Formula  Space group  System  Theory  Result  observed
AgPSe  No. 62  -0.8% biaxial strain in the (001) plane  DFT (r2SCAN)  volume per atom 23 Å³/atom  -
Sc4In3Te  No. 65  on the lattice of Sc4Bi3Te  DFT (PBEsol)  electronic DOS in a window of about ±0.2 eV centered on the Fermi energy 0.833 states/eV per atom  -
Rh4NiAg5  P3m1  -  PET-OMat-S (machine-learned potential)  lowest ω_opt(Γ) (< 0 if imaginary) 22.13 cm⁻¹  -
1T-VTe2  No. 164  spins ferromagnetic  LDA (VWN)  net magnetic moment μ 0.0 μ_B/atom  -
TiNb2Ru4Al  R-3m  R-3m order with 50% unlike pairs  DFT (PBEsol)  heat of formation -0.5 eV atom⁻¹  -
As2TeSeBr2  No. 8  -  rVV10  electronic DOS in a window of about ±0.4 eV centered on the Fermi energy 0.224 states/eV per atom; energy per atom referenced to the Pm-ordered phase with 46% unlike pairs 97.07 meV per atom  -
Ca2MgSi2O7  P-421m  -  DD-PBE0  calculated band gap 7.9 eV  optical gap = 7.0 eV (roughly, between 10 K and room temperature, from the excitation spectra of Eu²⁺)
Ta4AlPb  No. 97  -  DFT (PBEsol)  electronic DOS in a window of about ±0.2 eV centered on the Fermi energy 0.768 states/eV per atom  -
AuAg4In  No. 65  -  DFT (PBEsol)  electronic DOS in a window of about ±0.2 eV centered on the Fermi energy 0.282 states/eV per atom; Hill-averaged shear modulus GH 30.07 GPa; aggregate Young's modulus Y (VRH) 83.09 GPa; isotropic Poisson ratio (VRH) 0.382; vL (polycrystal) 3.648 km/s; polycrystalline shear wave velocity 1.595 km/s  -
Np2Rh2Sn  No. 127  +3% uniaxial strain along [001]  DFT (r2SCAN)  electronic DOS in a window of about ±0.2 eV centered on the Fermi energy 0.913 states/eV per atom; spin polarization near the Fermi level 49.21 %; maximum local spin moment 3.361 μB; strain energy 4.882 meV per atom; tension-positive uniaxial stress 2.533 GPa  -
ReCo2Ge  No. 225  -  PBEsol+SOC  electronic DOS in a window of about ±0.2 eV centered on the Fermi energy 1.663 states/eV per atom; maximum local spin moment 1.091 μB; largest single-atom μ_orb (magnitude) 0.106 μB  -
Ir3Ni4  No. 12  -  PET-OMat-S (machine-learned potential)  Hill-averaged shear modulus GH 113.1 GPa; aggregate Young's modulus Y (VRH) 295.8 GPa; isotropic Poisson ratio (VRH) 0.308; vL (polycrystal) 5.132 km/s; polycrystalline shear wave velocity 2.703 km/s; Debye characteristic temperature from elastic data 388.4 K  -
Gd6Cu2ZnAg3  No. 107  -  DFT (r2SCAN)  net magnetic moment μ 3.7 μ_B/atom  -
TaGe  Fm-3m  -  PET-OMAD-S (machine-learned potential)  Hill-averaged shear modulus GH 49.23 GPa; aggregate Young's modulus Y (VRH) 132.7 GPa; C11 336.8 GPa; C12 49.77 GPa; C44 19.28 GPa; isotropic Poisson ratio (VRH) 0.348  -
Pd3Sb2Sn3  R-3m  -  hybrid DFT (HSE06)  volume per atom 22 Å³/atom  -
LaRh2O6  No. 162  -1.2% biaxial strain in the (10-10) plane  hybrid DFT (HSE06)  maximum local spin moment 0.787 μB  -